CrIr3 (Pm-3m) / r2SCAN / volume: 13.8 Å³ per atom
BeZn5SSe5 (Pm) / r2SCAN / volume: 21.2 Å³ per atom
Nb2PdSi2 (Immm), +1.5% uniaxial deformation along [100] / r2SCAN+rVV10 / volume: 15.2 Å³ per atom
In4AlP4As (Imm2), +3% biaxial strain in the (010) plane / r2SCAN / volume: 26.2 Å³ per atom
La2ScAlO6 (P-6m2) / r2SCAN / volume: 17.6 Å³ per atom
TiTaNbAl9 (Fmm2) / r2SCAN / volume: 15.7 Å³ per atom
ZrPdGeSi (Pmn21) / PET-OMat-S (machine-learned potential) / volume: 16.9 Å³ per atom
ordered Ga0.25Al0.75N (C2/m), ε_biax = -1% in the (001) plane / PET-OMat-S (machine-learned potential) / volume: 8.6 Å³ per atom
Zr2ScPt3Pd3In3 (Imm2) / PBEsol / volume: 17.4 Å³ per atom
wolframite-type NiMoO4 (P2/c), -1.2% uniaxial deformation along [100] / PET-OMat-S (machine-learned potential) (remark: not the ground state) / volume: 10.9 Å³ per atom
Hf2S (P63/mmc) / r2SCAN+SOC / volume: 19.3 Å³ per atom
MgSnBr6 (R-3), ε_biax = -1.5% in the (0001) plane / HSE06 / volume: 28.6 Å³ per atom
γ-InSe / PBEsol+D3(BJ) / volume: 27.9 Å³ per atom
CaMg2Sb2 (P-3m1), at 8 GPa / PBEsol / volume: 24.2 Å³ per atom; vs experiment: CaMg2Sb2 (P-3m1) at ambient pressure: volume 28.51 Å³/atom (diffraction)
TiZn2Ge (C2/m) / r2SCAN / volume: 14.7 Å³ per atom
LiNbO3-type MgTiO3 (R3c) / rigid-ion Morse (force field) / volume: 10.3 Å³ per atom; vs experiment: MgTiO3 (R-3): volume 10.26 Å³/atom (diffraction)
Mg7In (Fm-3m) / r2SCAN / volume: 22.5 Å³ per atom
CaMgAg2Zn (F222) / PBEsol / volume: 21.0 Å³ per atom
ScLaSi2 (Amm2) / HSE12 / volume: 22.1 Å³ per atom
Cd3Hg2Se2Te3 (R3m) / r2SCAN / volume: 32.7 Å³ per atom
GaAlNSb (Cc) / r2SCAN / volume: 18.0 Å³ per atom
ZrTiCuIn (P4mm) / PBEsol / volume: 17.5 Å³ per atom
SnGe6S3Te4 (Cm) / LDA / volume: 23.8 Å³ per atom
Ba2ScBiO6 (R-3) / MACE-MPA-0 (machine-learned potential) / volume: 15.3 Å³ per atom
Hg3CdSe2Te2 (R3m) / HSE06 / volume: 32.3 Å³ per atom
langasite-type Ca3Al3Si2NbO14 / SevenNet-l3i5 (machine-learned potential) / volume: 12.3 Å³ per atom
ordered Si0.125Ge0.875 (P-4m2) / LDA / volume: 21.5 Å³ per atom
TiNbAgAl5 (P4/mmm) / PBEsol / volume: 16.1 Å³ per atom
Ag5Sn (P-62m) / PET-OMat-S (machine-learned potential) / volume: 18.8 Å³ per atom
Pt2Al (Fm-3m) / EAM (force field) / volume: 16.2 Å³ per atom
Cs2NaAsBr6 (Fm-3m) / r2SCAN / volume: 34.3 Å³ per atom
Ag2ZnSiTe4 (I-4) / B1WC / volume: 28.8 Å³ per atom